First-principles data

With r2SCANh, we obtain for TaLuNaK3O6 [C2, No. 5] an average volume per atom of 14.4 Å³ per atom. Calculations on HgK [P-1, No. 2] with r2SCAN yield an average volume per atom of 37.4 Å³ per atom. Experiment gives HgK (P-1) a volume of 36.73 Å³/atom (diffraction). Calculations on W2Si3As3S4 [P-6, No. 174] with r2SCAN+D4 yield an average volume per atom of 21.4 Å³ per atom. Calculations on In2TeSe4 [C2/m] with r2SCAN+rVV10 yield an average volume per atom of 28.8 Å³ per atom. Calculations on SrB2C8 [Pnna, No. 52] with HSE06 yield an average volume per atom of 12.8 Å³ per atom. With r2SCAN, we obtain for OsReB4 [Amm2, No. 38] an average volume per atom of 9.0 Å³ per atom. Calculations on CuAg2SbSe4 [I-42m, No. 121] with HSE06 yield an average volume per atom of 26.1 Å³ per atom. With r2SCAN+rVV10, we obtain for In4Mg [P-3m1, No. 164] an average volume per atom of 24.6 Å³ per atom. Calculations on GaInTe3Se2 [Cm, No. 8] with r2SCAN yield an average volume per atom of 33.7 Å³ per atom. Calculations on PrRbO2 [R-3m, No. 166] with r2SCAN+rVV10 yield an average volume per atom of 19.0 Å³ per atom. Calculations on SiO2 (silica) [I-42d, No. 122] with r2SCAN yield an average volume per atom of 14.0 Å³ per atom. Experiment gives SiO2 (P3221) a volume of 12.58 Å³/atom (298 K, diffraction). Calculations on Na2NiTiO4 [P2/m] with r2SCAN yield an average volume per atom of 10.4 Å³ per atom. With r2SCAN, we obtain for ScSbO4 [P2/c] an average volume per atom of 11.7 Å³ per atom. With optB88-vdW, we obtain for GaSbSeS2 [Cmc21] an average volume per atom of 26.1 Å³ per atom. Calculations on BN (boron nitride) [P42/mnm, No. 136] with r2SCAN yield an average volume per atom of 6.2 Å³ per atom. In the lab, BN (F-43m) shows a volume of 5.91 Å³/atom (diffraction). With r2SCAN, we obtain for Ta6Rb8O19 [I4/m, No. 87] an average volume per atom of 19.4 Å³ per atom. With r2SCAN, we obtain for Nb10Ta5Ba2O32 [P-1, No. 2] an average volume per atom of 12.8 Å³ per atom. Calculations on Sn4CaTe5 [I4/m, No. 87] with r2SCAN+rVV10 yield an average volume per atom of 32.0 Å³ per atom. Calculations on CaB2O4 [Pbcn] with r2SCAN+rVV10 yield an average volume per atom of 10.8 Å³ per atom. Experimentally, it has a volume of 10.98 Å³/atom (diffraction). With HSE06, we obtain for Th5Bi2La2O10 [I4/mmm, No. 139] an average volume per atom of 18.3 Å³ per atom. Calculations on MgPbCs2Te4 [Fddd, No. 70] with r2SCAN+rVV10 yield an average volume per atom of 44.1 Å³ per atom. Calculations on W2Gd3P3N12 [Ia-3d, No. 230] with r2SCAN yield an average volume per atom of 11.2 Å³ per atom. Calculations on LiCu3HfTiO6 [C2] with HSE06 yield an average volume per atom of 12.0 Å³ per atom. With r2SCAN+rVV10, we obtain for BiIn3Te2 [P-3m1] an average volume per atom of 29.7 Å³ per atom.